Calculated properties

Q: What does PBE0@PBE give for ordered In0.5Ga0.5Se (R3m) (-2.4% biaxial strain in the (0001) plane, other dimensions held)?
A: The theoretical bandgap energy is 1.88 eV.

Task: estimate the HSE06@PBE result for Sr2PbMgNb2O9 (P-3m1) (at 20 GPa).
Answer: theoretical bandgap energy 4.57 eV

Task: estimate the r2SCANh result for Li2TaSbO6 (R-3).
Answer: theoretical bandgap energy 4.31 eV

Task: estimate the PBE+D3(BJ) result for barium cadmium tin hydride (Ba2CdSnH8) (P4mm) (-3% biaxial strain in the (001) plane).
Answer: theoretical bandgap energy 0.00 eV

Q: What does PBE0@PBE give for Ga2Ge4O11 (P-1)?
A: The theoretical bandgap energy is 4.63 eV.

Task: estimate the PBE0@PBE result for HfSiC2 (P6_3mc).
Answer: theoretical bandgap energy 2.38 eV

Task: estimate the RPBE result for 3C-SiC (F-43m) (+1.2% uniaxial strain along [001]).
Answer: theoretical bandgap energy 1.32 eV
When unstrained SiC (β (cubic, diamond-type), F-43m) is measured, the band gap is 2.2 eV.

Q: What does DFT (PBE) give for NaHMn2O5 (Cm) (remark: not the ground state)?
A: The theoretical bandgap energy is 0.00 eV.

Q: What does GW (G0W0 from PBE) give for ordered Ge0.5Si0.5O2 (Cmmm) (at 6 GPa)?
A: The theoretical bandgap energy is 6.05 eV.

Task: estimate the SCC-DFTB (tight binding) result for C (R-3).
Answer: theoretical bandgap energy 5.79 eV
As measured, C (diamond, Fd-3m) has a band gap of 5.4 eV (0 K).

Task: estimate the hybrid DFT (HSE06) result for 2H-WSe2 (P63/mmc).
Answer: theoretical bandgap energy 1.43 eV
In experiments on WSe2 (P63/mmc), the band gap is 1.16 eV (single crystal, indirect, photocurrent spectroscopy).

Q: What does SCAN give for NiAs-type PdSb (started as P63/mmc)?
A: The theoretical bandgap energy is 0.00 eV.
Measurements on PdSb (P63/mmc) find a band gap of 0 eV (B8_1, a metal, no gap).

Task: estimate the DFT (r2SCAN) result for Sr2TiNbO6 (P4/mmm) (on the lattice of Sr2HfNbO6).
Answer: theoretical bandgap energy 0.00 eV

Q: What does GW (G0W0 from PBE) give for cubic BaTiO3 (Pm-3m) (at 4.5 GPa)?
A: The theoretical bandgap energy is 3.09 eV.
As measured, BaTiO3 (Pm-3m) at ambient pressure has a band gap of 3.41 eV (thermal gap from high-temperature equilibrium conductivity (above 600 C), conductivity minimum vs PO2).

Q: What does PBEsol0 give for copper bismuth chloride (CuBiCl4) (C2/m)?
A: The theoretical bandgap energy is 2.84 eV.

Task: estimate the DFT-LDA result for cadmium magnesium oxide (Cd3Mg4O7) (Imm2) (+1% uniaxial strain along [010]).
Answer: theoretical bandgap energy 1.09 eV

Q: What does DFT (PBEsol) give for hexagonal Y2O3 (P-3m1) (+1% biaxial strain in the (10-10) plane)?
A: The theoretical bandgap energy is 4.13 eV.
Experimentally, unstrained Y2O3 (Ia-3) has a band gap of 5.6 eV (approximate value).

Task: estimate the mBJ result for ordered Ga0.75Al0.25Sb (Pmm2) (-0.75% uniaxial strain along [010]).
Answer: theoretical bandgap energy 0.98 eV

Task: estimate the WC result for an isolated sheet of magnesium aluminum hydride (MgAl2H8) (+1.5% biaxial strain in its plane).
Answer: theoretical bandgap energy 4.46 eV

Q: What does GW (G0W0 from PBEsol) give for ordered GaP0.5As0.5 (P3m1)?
A: The theoretical bandgap energy is 1.52 eV.
Experiment gives GaP0.5As0.5 (alloy, F-43m) a band gap of 2.05 eV.

Task: estimate the DFT (PBEsol) result for ordered AlP0.75As0.25 (Cm) (-3.6% uniaxial strain along [010]).
Answer: theoretical bandgap energy 0.96 eV

Task: estimate the optB88-vdW result for ordered Hf0.6Zr0.4N (R-3m).
Answer: theoretical bandgap energy 0.00 eV

Q: What does PBE0@PBE give for Li4NH (I4_1/a) (+1% biaxial strain in the (100) plane)?
A: The theoretical bandgap energy is 3.68 eV.

Q: What does HSE06@PBE give for CaCH2O3Cl (C2/m)?
A: The theoretical bandgap energy is 5.27 eV.

Q: What does DFT-LDA give for titanium tantalum telluride (TiTaTe4) (P-3m1) (-4.5% uniaxial strain along [11-20])?
A: The theoretical bandgap energy is 0.00 eV.

Q: What does DFT (PBEsol) give for Cs4MnAs2Cl12 (R-3m) (+0.75% uniaxial strain along [1-100])?
A: The theoretical bandgap energy is 1.70 eV.

Q: What does DFT (PBE) give for zirconium tungsten carbide (ZrWC2) (P-6m2)?
A: The theoretical bandgap energy is 0.00 eV.

Task: estimate the DFT (PBE) result for Y2CoTiO6 (P4/mmm).
Answer: theoretical bandgap energy 0.00 eV

Q: What does DFT (r2SCAN) give for ordered Bi2S1.5Te1.5 (C2/m)?
A: The theoretical bandgap energy is 0.16 eV.
When Bi2S1.5Te1.5 (alloy, R-3m) is measured, the band gap is 0.2 eV (ARPES at 10-80 K).

Task: estimate the GLLB-SC result for a sheet of Hf3S4Se2 (-0.75% biaxial strain in its plane).
Answer: theoretical bandgap energy 1.80 eV

Task: estimate the hybrid DFT (HSE06) result for layered LiCoO2 (+3% biaxial strain in the (0001) plane, other dimensions held).
Answer: theoretical bandgap energy 3.97 eV

Q: What does DFT-LDA give for PbGeSSe (P4/mmm) (on the lattice of PbSnSSe)?
A: The theoretical bandgap energy is 0.00 eV.